DFT results

Task: estimate the HSE06@PBE result for B4N3P (space group P-6m2).
Answer: calculated bandgap energy 0.37 eV

Task: estimate the PBE result for a 2D sheet of GeBiInTe4 (remark: doubtful).
Answer: conduction band minimum below the vacuum level 5.11 eV

Task: estimate the PBEsol result for magnesium aluminium oxide spinel (space group Fd-3m) (1.5 GPa).
Answer: volume 9.4 Å3/atom
As measured, MgAl2O4 (Fd-3m) at ambient pressure has a volume of 9.42 Å³/atom (diffraction).

Q: What does PBE+U give for CaMgCr4O8 (calcium magnesium chromium oxide) (space group Pmmn)?
A: The heat of formation is -2.59 eV per atom.

Task: estimate the vdW-DF2 result for Mn2NiCd (space group P4/mmm) (on the lattice of Mn2NiAg).
Answer: calculated bandgap energy 0.00 eV

Q: What does PBEsol give for CrFePd2P2 (chromium iron palladium phosphide) (space group P-62m)?
A: The total magnetic moment per atom is 0.83 μB/atom.

Q: What does PBEsol give for Ge4SnSiN8 (space group R3m) (-1% biaxial strain in the (0001) plane)?
A: The ε⊥ (normal to the (0001) plane) is 0.383 %.

Task: estimate the LDA result for RuFeTe4 (space group P2/m) (-1% uniaxial strain along [010]).
Answer: largest Fe–ligand distance in the first coordination shell 2.523 Å and average Poisson strain 0.266 %